DFT results

r²SCAN run on MnMg₇O₈ (P4/mmm), -1% uniaxial strain along [110] finished: max. atomic spin moment ms = 4.498 Bohr magnetons, 50th-percentile optical transition energy = 11.98 eV, E(ε) − E(0) = 1.032 meV per atom, uniaxial stress (tension positive) = -3.213 GPa
r²SCAN run on NaC₂N₃ (Pnma) finished: V/N = 14 Å^3/atom [experimental value: NaC2N3 (P21/c): volume = 12.49 Å³/atom (295 K, diffraction)]
LDA run on GaCoGe (Pnma), -2.25% biaxial strain in the (001) plane finished: mean density of states in a window of roughly ±0.4 eV centred on EF = 0.591 states/eV per atom
PBEsol run on RaAgSH (P4/nmm) finished: V/N = 21 Å^3/atom
PBEsol run on TaRe2Ga (P4/mmm) finished: mean density of states in a window of roughly ±0.2 eV centred on EF = 0.779 states/eV per atom, Fermi velocity averaged over the Fermi surface = 4.548 10⁵ m/s
PBEsol run on AlFeSe₃ (Cmc2₁) finished: V/N = 19 Å^3/atom
r²SCAN run on RbOsF6 (R-3m) finished: polycrystalline shear modulus in the Voigt-Reuss-Hill approximation = 9.02 GPa, Hill Young's modulus EH = 23.73 GPa, elastic stiffness c11 = 43.70 GPa, elastic stiffness c12 = 17.43 GPa, elastic stiffness c13 = 7.50 GPa, elastic stiffness c33 = 41.85 GPa
LDA (VWN) run on CdAgF₃ (Pm-3m) finished: effective mass of electrons = 0.41 m0
r2SCAN+rVV10 run on half-Heusler SnPtMg finished: enthalpy of formation = -0.7 eV per atom
r²SCAN run on Zr₇Hf (Immm), +1.2% biaxial strain in the (100) plane finished: a-axis length = 3.120 angstrom, unit-cell parameter b = 10.04 angstrom, unit-cell edge length c = 12.01 angstrom, density ρ = 7.215 g/cm³, average nearest-neighbor distance = 2.986 angstrom, smallest first-neighbour distance of zirconium = 2.949 angstrom
TPSS run on CrNbCN (P4/mmm) finished: mean density of states in a window of roughly ±0.4 eV centred on EF = 0.377 states/eV per atom, max. atomic spin moment ms = 2.426 Bohr magnetons
HISS run on Sn₄TeS₇ (P3m1), +3% biaxial strain in the (0001) plane finished: calculated smallest valence-to-conduction band gap at the same k-point = 1.920 eV
r²SCAN run on Ga₃In₅P₈ (C2/m) finished: enthalpy of formation = -0.1 eV per atom
r2SCAN+D4 run on C2HCl5 (Pnma), +2.4% uniaxial strain along [001], other dimensions held finished: effective mass of electrons = 1.73 m0
HSEsol run on CrSCl (Pmmn), +1% biaxial strain in the (001) plane finished: magnetic moment = 1.0 Bohr magnetons per atom
N12 run on TaLaMg₂O₆ (R-3) finished: V/N = 13 Å^3/atom